Calculated properties

formula & symmetry & case & method & result & experiment \\
\hline
Sc2O3 & R3m & -1.2% uniaxial strain along [11-20] & PBE & volume per atom 13 Å³ per atom & unstrained Sc2O3 (Ia-3): volume 11.80 Å³/atom (diffraction) \\
NbSi5C3Ge3 & P3m1 & - & PBE & average DOS within approximately ±0.4 eV of the Fermi level 0.302 states/eV per atom & - \\